Computed values

| Crystal | Space group | Case | Theory | Remark | Result | observed |
|---|---|---|---|---|---|---|
| barium tungsten nitride Ba2W2N5 | P21/c, #14 | - | hybrid DFT (HSE06) | - | calculated band gap 0.00 eV | - |
| SrCa2O3 | P-3m1 | - | an estimate of Ce³⁺'s light (r²SCAN+U ΔSCF and a learned potential's force constants) | - | estimated ΔE_Stokes(Ce³⁺) 0.38 eV; estimated PL linewidth of each Ce(III) doublet component at room temperature 261 meV | - |
| cadmium beryllium telluride Cd4BeTe5 | I-4, #82 | - | the study of doping limits (r²SCAN+rVV10, against HSE06's band edges) | - | n-type Fermi-level limit below EC 0.20 eV; p-type pinning energy relative to the VBM -0.38 eV | - |
| intermetallic TiTa8W2 | C2/m, #12 | - | DFT (r2SCAN) | - | incompressibility 206 GPa | - |
| bismuth selenide Bi2Se3 | C2/m, #12 | - | QSGW | - | calculated band gap 1.11 eV | Bi2Se3 (trigonal layered, R-3m): band gap 0.2 eV (optical measurement) |
| BaLu7W8O32 | P1 | - | r²SCAN+U | - | calculated band gap 1.08 eV | - |
| calcium zinc fluoride Ca26ZnF54 | Fm-3m, #225 | - | DFT (r2SCAN) | - | crystallographic density Dx 3.30 g cm⁻³; energy relative to the most stable decomposition products 9 meV atom⁻¹; cohesion energy 5.43 eV/atom | - |
| strontium zirconium selenide SrZrSe3 | Pnma, #62 | - | r²SCAN+rVV10 | - | crystallographic density Dx 5.35 g cm⁻³; energy relative to the most stable decomposition products 0 meV atom⁻¹; cohesion energy 5.09 eV/atom | - |
| mercury beryllium telluride HgBeTe2 | I-42d, #122 | - | DD-RSH-CAM with spin-orbit coupling | - | calculated band gap 1.81 eV | - |
| intermetallic ScAgSn2 (111) | P4/mmm, #123 | - | DFT (r2SCAN) | - | γ_surf 0.62 J/m² | - |
| pyrite-type MgSe2 (100) | - | - | r²SCAN+rVV10 | - | VBM depth below vacuum 5.68 eV | - |
| zinc beryllium telluride ZnBe2Te3 | Imm2, #44 | - | DFT (r2SCAN) | - | E_form -0.49 eV/atom | - |
| Hf3Si2 | P4/mbm | (100) surface | RPA, on RPBE's structures | - | ΔE_ads of CO at the RPA level -2.80 eV | - |
| Zr2BN | Cmcm, #63 | S at an interstitial site (S_i) | DFT (r2SCAN) | with the framework broken | single-atom sulfur binding energy in the host -1.60 eV | - |
| Cu2ZnSiSe2S2 | C2 | Cr on Cu's site | the study of a defect (r²SCAN, along one configuration coordinate) | - | full width at half-maximum (FWHM) of the defect-related PL band at room temperature 0.23 eV; defect electron-phonon coupling strength (Huang-Rhys S) 4.7 | - |
| spinel CuCr2Se4 (311) | - | - | DFT (r2SCAN) | - | γ_surf 0.74 J/m² | - |
| Ca3PI3 | I4132, #214 | - | hybrid DFT (HSE06) | - | calculated band gap 2.97 eV | - |
| rubidium tin bromide RbSnBr3 | Pnma, #62 | - | r²SCAN+rVV10 | - | incompressibility 19 GPa | - |
| platinum silicide Pt3Si2 | Cmcm, #63 | (130) surface | RPBE | - | ΔE_H (RPBE) -0.389 eV; *CO adsorption energy ΔE from RPBE -0.89 eV; RPBE ΔΔE_ads (H − CO) 0.50 eV | - |
| intermetallic Mg7Pt2Au2 | Imm2, #44 | - | DFT (r2SCAN) | - | average energy of a set of vacancies 0.89 eV | - |
| rutile TiO2 | P42/mnm, #136 | ion: H, by: interstitial, directions: 1 | HSE06 (on a learned potential's structures, which DFT didn't relax again where its forces were small, with any size correction from that potential's own relaxations, and in HSE06's lattice) | - | Em (H_i, lowest-barrier path, HSE06) 0.719 eV | - |
| P4O6 | I-43m | (310) surface | r²SCAN+rVV10 | - | γ_surf 0.01 J/m² | - |
| iron niobium selenide FeNb4Se8 | P63/mmc, #194 | - | DFT (r2SCAN) | - | E_form -0.96 eV/atom | - |
| half-Heusler TbNiSb | - | neutral vacant Ni site (Va_Ni) | r²SCAN with the RPA's correction | - | Ni vacancy formation energy with RPA correction 0.52 eV | - |